First-principles data

BaTe<sub>4</sub>O<sub>9</sub> in C2/c, #15 was studied in DFT-r2SCAN, where its volume equals 17.1 Å³ per atom. In experiments on it, the volume is 16.88 Å³/atom (293 K, diffraction). CuMnInSe<sub>3</sub> in P-4, #81 was studied in r2SCAN+rVV10 with independent particles and HSE06's gap, where absorption reaches 1 per μm, where its photon energy at which absorption reaches 1 per μm equals 1.48 eV. forsterite (magnesium orthosilicate) in Pnma, #62 was studied in DD-RSH-CAM, where its calculated excess of the least direct gap over the band gap by DD-RSH-CAM equals 0.00 eV. ordered Mg<sub>0.8</sub>Zn<sub>0.2</sub>Se in Cmc2<sub>1</sub>, #36 was studied in r2SCAN+rVV10, where its formation energy equals -1.32 eV per atom. K<sub>2</sub>Mn<sub>3</sub>Br<sub>8</sub> in R-3m, #166 was studied in r2SCAN+U+rVV10, where its bulk modulus equals 21 GPa. K<sub>3</sub>In<sub>4</sub>Bi<sub>4</sub> in I4/mmm, #139 was studied in r2SCAN+rVV10, where its formation energy equals -0.31 eV per atom. Within DFT-HSE06, LaSc3Te6 in P21/m is found to have a calculated band gap of 0.53 eV. BaAg<sub>2</sub>GeS<sub>4</sub> in I-42m, #121 was studied in DFT-HSE06, where its calculated least direct gap equals 2.09 eV. PdSbAs in P2<sub>1</sub>3, #198 was studied in DFT-r2SCAN, where its volume equals 20.6 Å³ per atom. Within r2SCAN+rVV10, ScSbTe3 in Pnma is found to have a static dielectric constant of 26.7. CsSmMnSe<sub>3</sub> in Cmcm, #63 was studied in Boltzmann equation in r2SCAN+rVV10, where its share of the lattice thermal conductivity that is tunnelling between modes at 300 K by the Boltzmann equation in r2SCAN equals 5.22 % and its mean width of the phonons, as a share of their frequency, at 300 K by the Boltzmann equation in r2SCAN equals 1.92 %. A (001) slab of Ag<sub>2</sub>HgSiTe<sub>4</sub> in I-42m, #121 was studied in r2SCAN+rVV10 (remark: may be polar), where its surface energy equals 0.78 J/m². Within r2SCAN+U, a (001) slab of Zn<sub>3</sub>Ni<sub>4</sub>Sb<sub>2</sub>O<sub>12</sub> in C2/c, #15 is found to have an ionization potential of 5.46 eV. ThTaN<sub>3</sub> in Pnma, #62 was studied in DFT-HSE06, where its calculated least direct gap equals 1.53 eV. Within DFT-r2SCAN, rock-salt gadolinium monotelluride is found to have a density of 7.84 g/cm³, a cohesive energy of 4.71 eV/atom and a states at Fermi level of 0.649 per eV per atom. Within DFT-r2SCAN, a (110) slab of Hf<sub>2</sub>Pt<sub>3</sub> in I4/mmm, #139 is found to have a work function of 4.32 eV. Within DFT-r2SCAN, Y<sub>2</sub>CuSn<sub>6</sub> in Cmmm, #65 is found to have a density of 7.12 g/cm³, an energy above competing phases of 21 meV/atom, a cohesive energy of 3.94 eV/atom and a states at Fermi level of 0.29 per eV per atom. Within DFT-r2SCAN, a (10-13) slab of hexagonal Laves phase TaCr<sub>2</sub> (spin polarisation off) is found to have a surface energy of 3.51 J/m². HP-bismuth oxide was studied in r2SCAN+rVV10, where its shear modulus equals 38 GPa and its Young's modulus equals 91 GPa. Experiment gives Bi2O3 (β (tetragonal)) a Young's modulus of 90 GPa (490 nm film on fused quartz, (021) oriented, nanoindentation). ordered Mg<sub>0.125</sub>Cd<sub>0.875</sub>O in P3m1, #156 was studied in Boltzmann equation in r2SCAN, where its ratio of the best direction's lattice thermal conductivity to the worst's at 300 K by the Boltzmann equation in r2SCAN equals 1.39, its lattice thermal conductivity in its worst direction at 300 K by the Boltzmann equation in r2SCAN equals 5.51 W/(m K), its mean width of the phonons, as a share of their frequency, at 300 K by the Boltzmann equation in r2SCAN equals 1.52 % and its mean lattice thermal conductivity at 300 K by the Boltzmann equation in r2SCAN equals 6.23 W/(m K). CsSnS3 in P-1 (gap: G0W0, wavelength: 450, height: 90) was studied in MPB, on r2SCAN with the gap of G0W0 from r2SCAN, where its least pitch of two waveguides at 450 nm equals 650 nm. Within DFT-r2SCAN, a (110) slab of MgIrSb in F-43m, #216 is found to have a work function of 4.19 eV. GaBi<sub>2</sub>Te in P4/mmm, #123 was studied in r2SCAN, intrinsic part, bands filled at 300 K, where its spin Hall conductivity in r2SCAN with the spin along its own flow equals 132 ħ/e S/cm and its spin Hall conductivity in r2SCAN equals 11 ħ/e S/cm. Within DFT-r2SCAN, PbTi2SnO6 in P4/mmm is found to have a density of 7.11 g/cm³, an energy above competing phases of 129 meV/atom and a cohesive energy of 5.68 eV/atom. kyawthuite (BiSbO4) in C2/c was studied in DFT-HSE06, where its calculated band gap equals 4.29 eV. Within HSEsol, cubic sodium selenoantimonate is found to have a net magnetic moment of 0.00 μB per atom. Within DFT-r2SCAN, ullmannite-type IrSbSe is found to have an electronic permittivity by r2SCAN of 15.77. Within DFT-r2SCAN, TiW<sub>3</sub> in Immm, #71 is found to have a density of 15.71 g/cm³, an energy above competing phases of 23 meV/atom, a cohesive energy of 7.20 eV/atom and a states at Fermi level of 0.74 per eV per atom. Pd<sub>3</sub>B in Pnma, #62 was studied in anisotropic Eliashberg theory in r2SCAN, where its superconducting temperature by anisotropic Eliashberg theory in r2SCAN equals 0.0 K. CuHg<sub>2</sub>GaS<sub>4</sub> in I-4, #82 was studied in r2SCANh, where its formation energy equals -0.49 eV per atom. Within DFT-r2SCAN, Fe<sub>5</sub>AlSi<sub>4</sub> in P4/mmm, #123 is found to have a density of 6.72 g/cm³, an energy above competing phases of 18 meV/atom, a cohesive energy of 4.84 eV/atom and a states at Fermi level of 0.20 per eV per atom. NiTi<sub>2</sub>O<sub>5</sub> in Cmcm, #63 was studied in DFT-r2SCAN, where its density equals 4.34 g/cm³, its energy above competing phases equals 34 meV/atom and its cohesive energy equals 6.28 eV/atom.